SevenNet-l3i5 (machine-learned potential) run on Hf2Ge (space group I4/mcm), +0.8% biaxial strain in the (110) plane finished: cell volume per atom = 19.6 A^3/atom
PBEsol run on PtFe15 (space group Pm-3m), -1% uniaxial strain along [001] finished: cell volume per atom = 11.3 A^3/atom
rev-vdW-DF2 run on InSbS (space group C2/m) finished: cell volume per atom = 29.2 A^3/atom
PBEsol run on PtPd₂Au (space group P4/mmm, tetragonal), +2% biaxial strain in the (001) plane finished: cell volume per atom = 15.3 A^3/atom
HSEsol run on Ti₄CoAg₈Al₃ (space group P4/mmm, tetragonal), at 8 GPa finished: cell volume per atom = 15.2 A^3/atom
PET-OMat-S+D3(BJ) (machine-learned potential) run on In3AlN4 (space group Cm) finished: cell volume per atom = 14.3 A^3/atom
r2SCAN run on ZnO (space group P3m1, trigonal), -1.2% uniaxial strain along [11-20] finished: cell volume per atom = 11.8 A^3/atom; vs lab value: unstrained ZnO (P63mc): volume = 11.80 Å³/atom (diffraction)
HSE06+D3 run on CaPS₃ (space group R3̄, rhombohedral), +3% uniaxial strain along [1-100] finished: cell volume per atom = 24.7 A^3/atom